formula, space group, system, theory, remark, V/N [Å³ per atom], measured
MnFe2Co4Ni5, Pmmm, at 8 GPa, r2SCAN+rVV10, doubtful, 11, -
LaGe2, I4/mmm, -, PET-OMat-S (machine-learned potential), -, 27, -
TaMoIr3Co3, Amm2, -0.75% biaxial strain in the (010) plane, GGA-PBEsol, -, 13, -
PtCuAsS2, "Cmc21, #36", [010] axis strained uniaxially by -2.4%, PET-MAD-S 1.6 (machine-learned potential), -, 17, unstrained PtCuAsS2 (Cmc21): volume = 17.45 Å³/atom (diffraction)
MgZnO2, "P4/mmm, #123", [100] axis strained uniaxially by -4.5%, GGA-PBEsol, -, 9, -
Ga5P2As3, "I-4m2, #119", -0.8% equibiaxial strain in (001), DFT-LDA, -, 21, -
La4O3Te3, P2/m, -, MACE-MPA-0 (machine-learned potential), -, 26, -
WMo3S6Se2, "Pmm2, #25", -, PET-MAD-S 1.6+D3(BJ) (machine-learned potential), -, 19, -
FeWN2, "P-6m2, #187", -, GGA-PBEsol, -, 9, -
InAl4N5, "R-3m, #166", -0.75% equibiaxial strain in (0001), GGA-PBEsol, -, 9, -
InGaSb2, "Cm, #8", "54% unlike-species pairs, Cm ordering", PET-MAD-S 1.6+D3(BJ) (machine-learned potential), -, 31, -
Bi6Te5Se, P3m1, -, GFN1-xTB (tight binding), -, 30, -
GaAl3N4, Cm, -0.75% biaxial strain in the (001) plane, MACE-MPA-0+D3(BJ) (machine-learned potential), -, 11, -
ZnS, "P63mc, #186", +1% equibiaxial strain in (0001), SevenNet-l3i5 (machine-learned potential), -, 21, "unstrained ZnS (4-layer polytype, P63mc): volume = 19.81 Å³/atom (diffraction)"
CaNi2P2, "I4/mmm, #139", -, GGA-PBEsol, -, 14, -
CuAu-ordered InGaP2, -, -, PBEsol+D3, -, 22, -